| Crystal | Space group | System | Method | Remark | Formation energy per atom [eV/atom] | observed |
|---|---|---|---|---|---|---|
| ordered Sn₀.₅Ge₀.₅Se | R3m, rhombohedral | - | SevenNet-l3i5 (machine-learned potential) | - | -0.3 | - |
| Si₄GeC₃ | P4̄3m, cubic | - | r2SCAN meta-GGA | - | 0.2 | - |
| AlCo₄SiO₈ | F4̄3m, cubic | - | DFT (PBE) | - | -1.5 | - |
| Rh₃Hf₃SiGe₂ | P6̄, hexagonal | - | DFT (PBE) | - | -0.9 | - |
| MoW₂SiGe₅ | C2, monoclinic | - | DFT (PBE) | - | 0.1 | - |
| Ni₂Co₅Fe₇ | Cmmm, orthorhombic | - | MACE-MPA-0 (machine-learned potential) | - | 0.0 | - |
| In3Sb | Pmm2 | - | PBE+SOC | doubtful: it includes the strain energy of another functional's geometry | 0.1 | - |
| wolframite-type scandium tantalate | - | - | DFT (PBEsol) | - | -3.3 | - |
| PbSnCa₄O₈ | P2/m, monoclinic | - | DFT (PBE) | - | -2.3 | - |
| ordered CdS₀.₆Se₀.₂Te₀.₂ | R3m, rhombohedral | - | DFT (PBE) | doubtful: it includes the strain energy of another functional's geometry | -0.6 | - |
| Mo2Pt3Au3 | P4mm | - | rev-vdW-DF2 | doubtful: it includes the strain energy of another functional's geometry | 0.2 | - |
| ordered SnS₀.₅Se₀.₅ | R3̄m, rhombohedral | - | DFT (PBEsol) | - | -0.5 | - |
| In₈Ag₃Ni | P422, tetragonal | - | r2SCAN meta-GGA | - | -0.1 | - |
| ordered CaAs₂.₅P₀.₅ | Cm, monoclinic | - | PET-OMAD-S (machine-learned potential) | - | -0.6 | - |
| CrB-type calcium monosilicide | - | - | r2SCAN meta-GGA | doubtful: it includes the strain energy of another functional's geometry | -0.6 | formation enthalpy = -99.2 kJ/mol (give or take 0.023, at 298 K, from vapour pressures by Knudsen effusion) |
| ScTaB2 | Pmn21 | - | revPBE | doubtful: it includes the strain energy of another functional's geometry | -0.7 | - |
| ordered In₀.₅Ga₀.₅Sb | Pmn2₁, orthorhombic | - | PBEsol+D3(BJ) | doubtful: it includes the strain energy of another functional's geometry | 0.0 | - |
| ordered Zn₀.₇₅Cd₀.₂₅Se | I4̄2m, tetragonal | - | r²SCAN+D4 | - | -0.6 | - |
| gamma-InSe | R3m | - | DFT-LDA | - | -0.5 | formation enthalpy = -118 kJ/mol (rhombohedral, 298 K) |
| Bi3SbTe6 | Pm | - | SevenNet-0+D3(BJ) (machine-learned potential) | - | -0.2 | - |
| Si₄Ge₃C | P3m1, trigonal | - | DFT (PBE) | doubtful: it includes the strain energy of another functional's geometry | 0.3 | - |
| In₆P₄SbAs | Cm, monoclinic | - | DFT (PBEsol) | - | -0.2 | - |
| NiPtSi₂ | Pmn2₁, orthorhombic | - | DFT (PBEsol) | doubtful: it includes the strain energy of another functional's geometry | -0.6 | - |
| zinc-blende GaAs | F-43m | - | PBE+D4 | - | -0.3 | formation enthalpy = -17 kcal/mol (298 K) |
| PdBaNaH₃ | P6₃/mmc, hexagonal | - | DFT (PBE) | - | -0.4 | - |
| InGaS2 | R3m | sheet, 1 layer | PET-OMAD-S+D3(BJ) (machine-learned potential) | - | -0.5 | - |
| ordered Sc₀.₆Al₀.₂In₀.₂N | Cm, monoclinic | - | DFT-LDA | doubtful: it includes the strain energy of another functional's geometry | -1.6 | - |
| PdTiSi₂ | Pmc2₁, orthorhombic | - | MACE-MPA-0 (machine-learned potential) | - | -0.5 | - |
| ordered W₀.₅Mo₀.₅Ru₃ | P6̄m2, hexagonal | - | SevenNet-l3i5 (machine-learned potential) | - | -0.1 | - |
| ordered TiCl₁.₅I₁.₅ | Pm, monoclinic | - | PBE+D3(BJ) | - | -1.4 | - |
| ordered SnS₁.₇₅Se₀.₂₅ | P3m1, trigonal | - | r²SCAN+D3(BJ) | doubtful: it includes the strain energy of another functional's geometry | -0.6 | - |
| pyrite palladium diselenide | - | - | DFT (PBEsol) | - | -0.3 | - |